PdAsS(001) (P2$_1$3) (5.9 Å film) was studied in PBEsol+DMFT, where its largest local d moment surviving at long times in the paramagnet equals 0.034 Bohr magnetons, its largest instantaneous d-shell magnetic moment equals 0.872 Bohr magnetons and its m*/m$_{band}$ equals 1.039.
Within hybrid DFT (HSE06), neutral antisite P on the In sublattice (site 1 of 3) in In$_3$P$_2$As (C2) (36-atom cell) is found to have a theoretical largest E$_g$ near the Fermi energy of 0.571 eV and a theoretical electronic gap between occupied and empty levels of 0.571 eV.
Within BEEF-vdW, BaHfSe$_3$(001) (Cmcm) (5.2 Å film) is found to have an ionization energy of 4.96 eV.
Within LAK, I substituting for Se in MgIn2Se4 (I-4) (1 in 20) (remark: doubtful: it includes the strain energy of another functional's geometry) is found to have a substitutional energy of 1.44 eV.
The (11-20) surface of PdAg (P-6m2) (8.4 Å film) was studied in DFT (r2SCAN), where its theoretical bandgap equals 0.00 eV.
Within DFT (PBEsol), neutral antisite Ti on the Hf sublattice in HfTi$_5$N$_6$ (P4/mmm) (48-atom cell, from the pure elements) is found to have a defect formation energy of -0.33 eV.
Within MACE-MPA-0 (machine-learned potential), Hf$_2$AsP (R-3m) is found to have a G$_{Hill}$ of 67.26 GPa, a Young's modulus (Voigt–Reuss–Hill average) of 170.9 GPa, a C11 of 216.7 GPa, a C12 of 62.77 GPa, a C13 of 94.36 GPa and a C33 of 180.4 GPa.
the cubic RbK2P(110) surface (Fm-3m) (t_film = 16.8 Å) was studied in DFT (LDA), where its CBM depth below vacuum equals 2.46 eV.
Within hybrid DFT (HSE06), CuSbTe (Pnma) is found to have a volume per atom of 28.8 Å³/atom.
Within hybrid DFT (HSE06), La$_6$AgGa(100) (I4/mmm) (13.3 Å film) is found to have a theoretical bandgap of 0.00 eV.
Within hybrid DFT (HSE06), RaFAt (P4/nmm) is found to have a lattice parameter a of 4.821 Å and a lattice constant c of 8.610 Å.
Within HSE06+D3, CuC4N3 (Ima2) is found to have a volume per atom of 14.7 Å³/atom.
MgZrSb (P4/nmm) was studied in DFT (PBEsol), where its E$_f$ equals -0.59 eV atom⁻¹.
Within DFT (PBEsol), Cl substituting for F in LiWF6 (Fm-3m) (1 in 24) is found to have a substitutional energy of 2.33 eV.
Co$_2$Cu$_5$Al (Pmm2) was studied in DFT (LDA), where its net magnetization equals 0.22 μB per atom.
Within r²SCAN+SOC, LaRhPdP$_2$(100) (P4/nmm) (6.3 Å film) is found to have a theoretical bandgap of 0.00 eV.
Within MS-PBEl, Au$_2$SnBi (P-6m2) is found to have a density of states within about 0.2 eV of the Fermi energy of 0.454 states/eV per atom.
Neutral antisite Pd on the Au sublattice in Ba$_2$PdAu$_6$Si (R-3m) (30-atom cell) was studied in WC, where its density of states within about 0.4 eV of the Fermi energy equals 0.365 states/eV per atom.
CePd2Al7In (Cm) was studied in rVV10, where its density of states within about 0.4 eV of the Fermi energy equals 0.670 states/eV per atom, its degree of spin polarisation around E$_F$ equals 45.71 % and its maximum site-projected spin moment equals 0.720 Bohr magnetons.
Cd substituting for In (site 2 of 2) in Sc$_3$In$_2$Al$_3$N$_8$ (R3m) (25% Cd) was studied in vdW-DF, where its theoretical electronic gap between occupied and empty levels equals 0.000 eV.
Ru substituting for Ir in V6IrNi (Pm-3) (1 in 4) was studied in r²SCAN+rVV10, where its density of states within about 0.4 eV of the Fermi energy equals 0.921 states/eV per atom.
Y$_3$Ag$_2$In(110) (P4/mmm) (10.2 Å film) was studied in HSE03, where its theoretical bandgap equals 0.00 eV.
Within DFT (LDA), Cl substituting for Te in In$_4$BiTe$_2$ (I4$_1$/amd) (1 in 8) is found to have a substitutional energy of -0.95 eV.
Ga$_3$AlP$_3$Sb(11-20) (R3m) (4.0 Å film) was studied in DFT (PBEsol), where its γ$_{surf}$ equals 0.58 J m⁻².
An ultrathin sheet of SiTe (R-3m) (1 layer) was studied in DFT (LDA), where its density of states within about 0.2 eV of the Fermi energy equals 0.158 states/eV per atom.
Within hybrid DFT (HSE06), ZrTa$_2$Nb$_3$(110) (P4/mmm) (9.3 Å film) is found to have a density of states within about 0.2 eV of the Fermi energy of 1.055 states/eV per atom.
An ultrathin sheet of 2H-WTe$_2$ (P6$_3$/mmc) (1 layer) was studied in hybrid DFT (HSE06), where its ionization energy equals 5.01 eV.
Within hybrid DFT (HSE06), Ti$_2$PtSi$_2$(100) (P4/mbm) (6.2 Å film) (remark: doubtful: it includes the strain energy of another functional's geometry) is found to have a γ$_{surf}$ of 2.16 J m⁻².
Within HISS, CoNi$_4$Cu$_5$(110) (C2/m) (10.1 Å film) is found to have a density of states within about 0.2 eV of the Fermi energy of 0.207 states/eV per atom, a degree of spin polarisation around E$_F$ of 8.39 % and a maximum site-projected spin moment of 1.922 Bohr magnetons.
The (11-20) surface of wurtzite AlAs (P63mc) (10.0 Å film) was studied in HSE06@PBE, where its theoretical bandgap equals 2.29 eV. When bulk AlAs (F-43m) is measured, the band gap is 2.16 eV.
Within HSE06+D3(BJ), a neutral interstitial Li atom in VB$_2$F$_8$ (C2/m) (33-atom cell) is found to have a theoretical largest E$_g$ near the Fermi energy of 1.661 eV, a theoretical electronic gap between occupied and empty levels of 0.099 eV, a total magnetization of the cell of 10 Bohr magnetons and a maximum site-projected spin moment of 2.825 Bohr magnetons.
Within hybrid DFT (HSE06), RbCl2F (P4/mmm) is found to have an E$_f$ of -1.40 eV atom⁻¹.